HSE03 run on polonium (Po) (R-3m) finished: volume per atom = 36 Å^3/atom [expt.: volume = 36.61 Å³/atom (diffraction)]
PET-OMat-S (machine-learned potential) run on Ca4Te3S (Pm-3m) finished: formation enthalpy = -1.7 eV/atom
r²SCAN run on BiO2 (C2/c), -3% biaxial strain in the (100) plane finished: conduction-band effective mass = 0.71 m₀
MACE-MPA-0 (machine-learned potential) run on Ag7Cu (P4/mmm) finished: volume per atom = 17 Å^3/atom